According to MS2, face-centered cubic Pd has an orientation-averaged shear modulus G of 64.7 GPa, an isotropic Young's modulus of 175 GPa, an isotropic transverse contraction ratio of 0.355, a C11 of 260 GPa, a C12 of 173 GPa and a C13 of 173 GPa. Experiment gives it a shear modulus of 48.1 GPa (293 K), a Young's modulus of 124 GPa (fcc), a Poisson's ratio of 0.39 (296 K, annealed), a C11 of 227 GPa (single crystal) and a C12 of 176.04 GPa (fcc, single crystal, 300 K, adiabatic). At the RPBE level, rhombohedral perovskite PrAlO3 shows an orientation-averaged shear modulus G of 111 GPa, an isotropic Young's modulus of 273 GPa, an isotropic transverse contraction ratio of 0.233, a C11 of 328 GPa, a C12 of 107 GPa and a C13 of 76.9 GPa. At the BLYP level, wurtzite AlN shows an orientation-averaged shear modulus G of 128 GPa, an isotropic Young's modulus of 312 GPa, an isotropic transverse contraction ratio of 0.220, a C11 of 376 GPa, a C12 of 114 GPa and a C13 of 82.8 GPa. Experiment gives AlN (P63mc) a shear modulus of 130 GPa (polycrystal, ultrasonic), a Young's modulus of 350 GPa (typical value), a Poisson's ratio of 0.24 (ceramic, 298 K, hot-pressed), a C11 of 410.5 GPa (single crystal, 300 K), a C12 of 140 GPa (wurtzite, 300 K) and a C13 of 99 GPa. At the r2SCAN+D4 level, alpha-Mg3Bi2 (P-3m1) shows an orientation-averaged shear modulus G of 18.2 GPa, an isotropic Young's modulus of 47.8 GPa, an isotropic transverse contraction ratio of 0.311, a C11 of 72.3 GPa, a C12 of 36.1 GPa and a C13 of 20.7 GPa. In the lab, Mg3Bi2 (P-3m1) shows a shear modulus of 13.4 GPa (resonant ultrasound spectroscopy) and a Young's modulus of 36 GPa (by resonant ultrasound spectroscopy).